Calculated properties

Q: What does PET-OMat-S (machine-learned potential) give for SnZnP2 (P-4m2) (4 GPa)?
A: The volume per atom is 22.0 Å³/atom.

Q: What does PBEsol give for SnRb2Br6 (I4/m)?
A: The volume per atom is 33.4 Å³/atom.

Q: What does HISS+SOC give for Ag2InGaSeTe3 (P1) (at 6 GPa)?
A: The volume per atom is 27.6 Å³/atom.

Q: What does vdW-DF3-opt1 give for HfS2 (R-3m)?
A: The volume per atom is 22.2 Å³/atom.

Task: estimate the vdW-DF result for TaRhPtZn (I-4m2).
Answer: volume per atom 15.7 Å³/atom

Task: estimate the r2SCAN result for Zn2Cd3Te5 (R3m) (uniaxial strain ε = +1.5% along [11-20]).
Answer: volume per atom 32.7 Å³/atom

Q: What does r2SCAN give for Ga2InPSb2 (I-4m2)?
A: The volume per atom is 27.7 Å³/atom.

Task: estimate the PBEsol result for Sc4PTe4 (C2/m).
Answer: volume per atom 24.7 Å³/atom

Task: estimate the PBEsol result for ScCa2Se3 (Immm).
Answer: volume per atom 23.0 Å³/atom

Task: estimate the SOGGA result for SnMg7 (Fm-3m).
Answer: volume per atom 22.4 Å³/atom

Task: estimate the PBEsol result for GaAlAu2S4 (I-4).
Answer: volume per atom 20.6 Å³/atom

Q: What does r2SCAN+D3(BJ) give for Sb (C2/m)?
A: The volume per atom is 30.6 Å³/atom.
As measured, Sb (R-3m) has a volume of 29.99 Å³/atom (78 K, diffraction).